Simulation summary

Within r²SCAN-L, Cu3CS4 (space group I-42m) (-0.5% strain applied along the [001] axis) is found to have a theoretical band gap E_g of 0.00 eV.

SnNiCu2 (space group P4/mmm) was studied in PBEsol, where its near-Fermi-level density of states (DOS, window half-width ≈ 0.2 eV) equals 0.446 states/eV per atom, its Fermi velocity averaged over the Fermi surface equals 7.002 10⁵ m/s, its G_Hill equals 53.76 GPa, its polycrystalline Young's modulus (Hill) equals 144.3 GPa, its elastic stiffness coefficient c11 equals 200.6 GPa and its elastic stiffness coefficient c12 equals 146.5 GPa.

Within BEEF-vdW, Cu6Ga (space group R-3m) is found to have a near-Fermi-level density of states (DOS, window half-width ≈ 0.2 eV) of 0.316 states/eV per atom.

Within PBEsol, CdPd2Sc (space group Fm-3m) is found to have a volume per atom of 16.9 Å³ per atom.

Within r2SCAN, W3TaSi8 (space group C2/m) (shear strain of +2.4% between the [001] and [010] directions) is found to have a mean NN distance of 2.604 angstrom, a smallest first-neighbour distance of tantalum of 2.624 angstrom and a first-shell Ta bond distance (max.) of 2.662 angstrom.

Within GAM, CuCo4Se8 (space group F-43m) (+1% (111) biaxial strain, out-of-plane dimension fixed) is found to have a near-Fermi-level density of states (DOS, window half-width ≈ 0.4 eV) of 0.733 states/eV per atom, a strain energy E_s of 1.139 meV/atom and an average of the two in-plane principal stresses (tension taken as positive) of 1.058 GPa.

Within PBEsol, Pd2Ir3 (space group I4/mmm) is found to have a volume per atom of 14.2 Å³ per atom.

Within HSE06, B4N2PSb (space group Cm) is found to have a near-Fermi-level density of states (DOS, window half-width ≈ 0.2 eV) of 0.098 states/eV per atom.

C8H8BrNS2 (space group P21) was studied in HSE06+D3(BJ) (remark: doubtful: it includes the strain energy of another functional's geometry), where its enthalpy of formation equals -0.05 eV/atom.

Within MACE-MPA-0 (machine-learned potential), strontium aluminum niobate (space group P4/mmm) (P4/mmm site ordering, fraction of unlike pairs = 67%) is found to have a configurational energy (Fm-3m ordering taken as zero) of 47.99 meV/atom.

guanajuatite (bismuth selenide) ((001) biaxial strain, ε = +0.75%) was studied in r2SCAN, where its volume per atom equals 30.0 Å³ per atom. Measurements on unstrained Bi2Se3 (Pnma) find a volume of 28.11 Å³/atom (diffraction).

InAu6Sr2 (space group Fm-3m) was studied in TPSS (remark: doubtful: it includes the strain energy of another functional's geometry), where its enthalpy of formation equals -0.44 eV/atom.

Within r²SCAN+rVV10, SnIn4Te7 (space group P-3m1) is found to have a near-Fermi-level density of states (DOS, window half-width ≈ 0.4 eV) of 0.290 states/eV per atom.

GaIn3As4 (space group Amm2) was studied in r2SCAN, where its volume per atom equals 28.5 Å³ per atom.

RuAgP (space group F-43m) was studied in MS1, where its volume per atom equals 15.2 Å³ per atom.

Mg2PbS3 (space group P-3m1) was studied in LDA, where its theoretical minimum direct energy gap equals 1.766 eV.